FeCoGeO4 (Pnma) by PBE+U => formation enthalpy -1.76 eV atom⁻¹
Sn2Cu3Ag3 (Pm), +1.5% biaxial strain in the (001) plane by r²SCAN => near-Fermi-level density of states (DOS, window half-width ≈ 0.2 eV) 0.233 states/eV per atom
HfTiO4 (C2/m), +3% uniaxial strain along [010], other dimensions held by PET-OMAD-S (machine-learned potential) => total energy per atom referenced to zero strain 10.33 meV/atom, applied uniaxial stress (σ > 0 for tension) 8.252 GPa
MoPt (P4/mmm) by EAM (force field) => lowest optical phonon frequency at Γ (imaginary shown as negative) 101.4 1/cm
AlHgO2 (R-3m) by GGA-PBEsol => volume per atom 11.6 Å³/atom
TiHfS4 (Pmmn), on the lattice of HfZrS4 by GGA-PBE => computed bandgap 0.22 eV
W2MoO9 (Cmmm) by r²SCAN => volume per atom 14.9 Å³/atom
Sn3TaSe8 (P2/m), +1% biaxial strain in the (010) plane by r²SCAN+D3(BJ) => volume per atom 26.3 Å³/atom
Li2K2GeSe4 (Fddd) by SevenNet-l3i5+D3(BJ) (machine-learned potential) => volume per atom 26.1 Å³/atom
Cd6S5Se (P3m1) by GGA-PBEsol => crystallographic density Dx 4.975 g/cm³, mean NN distance 2.536 angstrom, cell parameter a 4.159 angstrom, cell parameter along the c axis 20.36 angstrom, avg. NN distance at the Cd site (4 neighbors) 2.547 angstrom
Zr3HfO8 (P-4m2) by GGA-PBEsol => formation enthalpy -3.57 eV atom⁻¹
Sb2SeTe2, two-dimensional crystal, -1.5% biaxial strain in its plane by PBE+D3 => total energy per atom referenced to zero strain 3.712 meV/atom, average in-plane stress σ2D (+ tensile, − compressive) -1.323 N/m
BN (P-6m2), started as P-6m2 by LDA => formation enthalpy -1.53 eV atom⁻¹ [measured: BN (hexagonal, P63/mmc): formation enthalpy = -254.4 kJ/mol (298 K)]
B1 RbF by revPBE => static dielectric constant 9.1 [measured: static permittivity = 6.497 (300 K)]
SnGaP2 (R-3m), at 7.5 GPa by r²SCAN => cell parameter a 3.684 angstrom, cell parameter along the c axis 18.02 angstrom, crystallographic density Dx 5.890 g/cm³, mean NN distance 2.572 angstrom, avg. NN distance at the P site (6 neighbors) 2.605 angstrom
Zr3Se4Te2 (C2/m), at 1.5 GPa by GGA-PBE => volume per atom 27.0 Å³/atom
PbCdSeTe (P3m1), on the lattice of CdHgSeTe by r²SCAN => computed bandgap 0.55 eV
Al3Ga2Sb5 (Imm2), -0.75% biaxial strain in the (100) plane by LDA => hole conductivity effective mass (directional harmonic mean) 0.113 m_0
In3Lu (Pm-3m) by GGA-PBE => volume per atom 24.6 Å³/atom [measured: volume = 23.59 Å³/atom (diffraction)]
MoW3S8 (Imm2), +1.5% shear strain between [001] and [010] by PBE+D3(BJ) => mean NN distance 2.404 angstrom, minimum first-shell distance around S 2.398 angstrom, first-shell S bond distance (max.) 2.408 angstrom
HfSnS2Se2 (C2) by GGA-PBEsol (remark: doubtful) => static dielectric constant 10.6
scheelite-type WCaO4, -1% biaxial strain in the (001) plane by GGA-PBE => ε⊥ (normal to the (001) plane) 0.785 %
C15 Zn2Mg by SevenNet-0 (machine-learned potential) => bulk modulus K 56 GPa [measured: Zn2Mg (C14, P63/mmc): bulk modulus = 59.4 GPa]
CuC5N3H4S (P21), at 4 GPa by r²SCAN+rVV10 => computed bandgap 1.38 eV